Calculated properties

WRhNi2 [I4/mmm, No. 139] by RPA@r2SCAN -> formation enthalpy -0.1 eV per atom
LuFeSi [P-62m, No. 189] by r2SCAN (remark: doubtful) -> formation enthalpy -0.5 eV per atom
MgHf3N [Pm-3m, No. 221] by MS0 -> formation enthalpy -0.7 eV per atom
Sn4PbSiN2 [P2/m, No. 10] by WC -> formation enthalpy 0.3 eV per atom
Ag2FeCuP2O8 [P-4] by HSE06 (remark: doubtful: it relaxed to a cell whose proportions differ from the given one's by over 8%) -> formation enthalpy -1.6 eV per atom
Mn3CoNi4 [I4/mmm, No. 139] by r2SCAN (remark: doubtful: it includes the strain energy of another functional's geometry) -> formation enthalpy 0.0 eV per atom
Hg2ZnSe3 [P-3m1] by PET-OMAD-S (machine-learned potential) -> formation enthalpy -0.2 eV per atom
Mn4CoNi15 [P4/mmm] by MACE-MPA-0 (machine-learned potential) -> formation enthalpy -0.1 eV per atom
VW2Se4Te2 [P3m1, No. 156] by HSE06 (remark: doubtful: it includes the strain energy of another functional's geometry) -> formation enthalpy -0.5 eV per atom
HfGeSe4 [I41/a, No. 88] by vdW-DF-C09 (remark: doubtful: it includes the strain energy of another functional's geometry) -> formation enthalpy -0.6 eV per atom
Ru4Si3Ge [R3, No. 146] by r2SCAN -> formation enthalpy -0.6 eV per atom
BaSrP2O6 [Cm] by PBEsol -> formation enthalpy -2.4 eV per atom
PdNiIn4 [P4/mmm, No. 123] by HSE06 -> formation enthalpy -0.4 eV per atom
Rh4Co5Ni [P-6m2, No. 187] by MACE-MPA-0 (machine-learned potential) -> formation enthalpy 0.1 eV per atom
InBi3STe5 [Cm, No. 8] by HSE06 (remark: doubtful: it includes the strain energy of another functional's geometry) -> formation enthalpy -0.3 eV per atom
CuSnF6 [I4/m] by optB88-vdW (remark: doubtful: it includes the strain energy of another functional's geometry) -> formation enthalpy -2.1 eV per atom
SbIr7 [Fm-3m, No. 225] by PBEsol -> formation enthalpy 0.1 eV per atom
K2TeBr4I2 [C2/m, No. 12] by HSE06 -> formation enthalpy -1.1 eV per atom
Pt5Zn3 [Pbam, No. 55] by BEEF-vdW -> formation enthalpy -0.4 eV per atom
C10H10I2N2Pd [C2/m, No. 12] by r2SCAN+SOC (remark: doubtful: it includes the strain energy of another functional's geometry) -> formation enthalpy -0.1 eV per atom
PbCdTe2 [R3m] by PBEsol -> formation enthalpy -0.2 eV per atom
In2AlGaTe4 [Cm, No. 8] by PET-OMAD-S (machine-learned potential) -> formation enthalpy -0.3 eV per atom
Sn3Ge7Si2 [Cm] by SCAN (remark: doubtful: it includes the strain energy of another functional's geometry) -> formation enthalpy 0.1 eV per atom
Ca2SF2 [P-3m1, No. 164] by PBEsol -> formation enthalpy -3.2 eV per atom
VTi2C2 [P63/mmc, No. 194] by PBEsol -> formation enthalpy -0.6 eV per atom
Tb2O2S [I4/mmm] by PBEsol -> formation enthalpy -3.1 eV per atom; vs experiment: Tb2O2S (P-3m1): formation enthalpy -1763 kJ/mol (powder, average of compiled experimental values)
Y6Fe4AgAu [I4/mmm, No. 139] by r2SCAN (remark: doubtful: it relaxed to a cell whose proportions differ from the given one's by over 8%) -> formation enthalpy -0.1 eV per atom
MoCr4Al [F-43m, No. 216] by r2SCAN+rVV10 -> formation enthalpy 0.1 eV per atom
BaZnO2 [P4/nmm, No. 129] by PBEsol -> formation enthalpy -2.1 eV per atom
RuCu4Ag4 [I4/mmm, No. 139] by PET-OMat-S (machine-learned potential) -> formation enthalpy 0.3 eV per atom
V6CoPd [Pm-3, No. 200] by r2SCAN -> formation enthalpy -0.1 eV per atom
CuHg2AlSe4 [I-42m] by PET-OMat-S (machine-learned potential) -> formation enthalpy -0.4 eV per atom